Mo3Se4Te4W [P3m1], substitutional bismuth on the tellurium site (Bi_Te) (site 1 of 4), 1 in 12 by optB88-vdW => theoretical widest gap near the Fermi level 0.213 eV, theoretical gap between filled and empty levels 0.000 eV
CGeSeZn [I2_12_12_1], under +3% of biaxial strain in the (100) plane (on the ordered crystal's own axes) by DFT-PBE => theoretical widest gap near the Fermi level 0.253 eV, theoretical gap between filled and empty levels 0.253 eV
W2S3Se [P3m1], neutral Cu interstitial, under +1% of biaxial strain in the (0001) plane, 24-atom cell by GFN1-xTB (tight binding) => theoretical widest gap near the Fermi level 0.400 eV, theoretical gap between filled and empty levels 0.000 eV
CdHgSTe [R3m], substitutional selenium on the sulfur site (Se_S), 1 in 7 by PBEsol0 => theoretical widest gap near the Fermi level 0.958 eV, theoretical gap between filled and empty levels 0.958 eV
BCuS2 [I-42d], substitutional iodine on the sulfur site (I_S), 1 in 16 by MS2 => theoretical widest gap near the Fermi level 1.147 eV, theoretical gap between filled and empty levels 0.374 eV; vs observed: BCuS2 (I-42d): optical gap = 3.61 eV (at an unstated temperature, by diffuse reflectance, on a powder)
AlAsGaSb [R3m] by HSE06@PBE => theoretical widest gap near the Fermi level 0.818 eV, theoretical gap between filled and empty levels 0.818 eV
SnSbPS6 [R3] by DFT (LDA) => theoretical widest gap near the Fermi level 0.545 eV, theoretical gap between filled and empty levels 0.545 eV
Hf5S9Se [P3m1] by HSE06@PBE => theoretical widest gap near the Fermi level 1.221 eV, theoretical gap between filled and empty levels 1.221 eV
Mo4SSe7, free-standing 2D crystal by DFT-PBE => theoretical widest gap near the Fermi level 1.573 eV, theoretical gap between filled and empty levels 1.573 eV
AlAs3Ga2 [P3m1], substitutional cadmium on the aluminum site (Cd_Al) (site 2 of 2), 1 in 6 by DFT-PBE => theoretical widest gap near the Fermi level 0.401 eV, theoretical gap between filled and empty levels 0.000 eV
AlAs3GaIn [P1], neutral indium on the gallium site (In_Ga) (site 2 of 2), 24-atom cell by rSCAN => theoretical widest gap near the Fermi level 0.665 eV, theoretical gap between filled and empty levels 0.665 eV
Cl4Cs2Pd [P4/mmm], neutral palladium vacancy (V_Pd), 28-atom cell by DFT-PBE => theoretical widest gap near the Fermi level 2.287 eV, theoretical gap between filled and empty levels 0.000 eV
La2LuO6Y [P3m1] by HSE06@PBE => theoretical widest gap near the Fermi level 5.933 eV, theoretical gap between filled and empty levels 5.933 eV
α-AlCl4Cu, neutral native copper interstitial (Cu_i), 24-atom cell by PBE0 (remark: doubtful: the run may have ended in a false, metastable or unconverged electronic or spin state) => theoretical widest gap near the Fermi level 1.904 eV, theoretical gap between filled and empty levels 0.000 eV, net spin moment of the cell 0.500 μB, largest spin moment on one atom 0.079 μB; vs observed: undoped AlCl4Cu (P-42c): optical gap = 4.3 eV (powder, diffuse reflectance edge)
Al4As5Ga2P [P3m1] by DFT-PBEsol => theoretical widest gap near the Fermi level 1.108 eV, theoretical gap between filled and empty levels 1.108 eV
GaAlSb2 [R3m], Ti substituting for Al, 1 in 7 by HSEsol (remark: doubtful) => theoretical widest gap near the Fermi level 0.529 eV